Ta<sub>7</sub>Al intermetallic [Cmmm] | DFT (r2SCAN) | computed energy gap 0.00 eV
CsKH<sub>2</sub>I<sub>4</sub> [I422] | TPSSh | computed energy gap 4.66 eV
ScTiFe<sub>2</sub>Re<sub>2</sub> intermetallic [Imm2] | hybrid DFT (HSE06) (remark: doubtful) | computed energy gap 0.00 eV
Sr4Ga6O12Te [I-43m] | LC-ωPBE | computed energy gap 8.22 eV
Ta10NiPt [C2/m] | DFT (LDA) | computed energy gap 0.00 eV
LuSF [Cmcm] | DFT (r2SCAN) | computed energy gap 2.83 eV
MgAg<sub>2</sub>SnTe<sub>4</sub> (magnesium silver tin telluride) [I-4], under uniaxial strain of +2.4% in the [100] direction, other dimensions fixed | hybrid DFT (HSE06) | computed energy gap 1.08 eV
Sn<sub>2</sub>Ge<sub>3</sub>S<sub>2</sub>Se<sub>3</sub> [R3m], uniaxial strain ε = -2.25% along [0001] | HSEsol | computed energy gap 0.40 eV
AgZn2AlSO3 [Cm, no. 8] | hybrid DFT (HSE06) | computed energy gap 1.84 eV
InGa<sub>3</sub>P<sub>2</sub>As<sub>2</sub> [P3m1] | RS-DDH | computed energy gap 1.19 eV
HfCuAl intermetallic [P-6m2] | optB88-vdW | computed energy gap 0.00 eV
MgZn5S4Se2 [P3m1] | DFT (r2SCAN) | computed energy gap 2.20 eV
ZrSi2 [P21/m] | HISS+SOC | computed energy gap 0.00 eV [experiment: ZrSi2 (phase not stated): band gap = 0 eV (metallic, no gap)]
BaAuIn3 [I4mm], -2% biaxial strain in the (110) plane | MS2 | computed energy gap 0.00 eV
ordered Sr<sub>0.25</sub>Ca<sub>0.75</sub>O [Pm-3m] | vdW-DF-C09 | computed energy gap 3.26 eV
CsCdTlCl6 [P312], +1.5% biaxial strain in the (0001) plane, other dimensions held | optB88-vdW | computed energy gap 2.34 eV
SrMgPd<sub>2</sub> intermetallic [R-3m] | HISS | computed energy gap 0.00 eV
MgHg<sub>3</sub>S<sub>2</sub>Te<sub>2</sub> [Amm2] | WC | computed energy gap 0.00 eV
MgTe [F-43m] | rev-vdW-DF2 | computed energy gap 2.34 eV [experiment: band gap = 3.4 eV (zincblende, direct, low temperature)]
Ga<sub>7</sub>P<sub>2</sub>As<sub>3</sub>Sb<sub>2</sub> [R3m] | hybrid DFT (HSE06) | computed energy gap 0.34 eV
hcp Ru, uniaxial strain ε = -2% along [1-100] | hybrid DFT (HSE06) | computed energy gap 0.00 eV [experiment: unstrained Ru (P63/mmc): band gap = 0 eV (a metal, no gap)]
Ti<sub>3</sub>Sn intermetallic [Pm-3m], (001)-plane biaxial strain: +0.8% | DFT-PBEsol | computed energy gap 0.00 eV
Ag2ScSn [P4/mmm] | DFT-PBEsol | computed energy gap 0.00 eV
Hf3GeO8 [C2/m] | hybrid DFT (HSE06) | computed energy gap 4.08 eV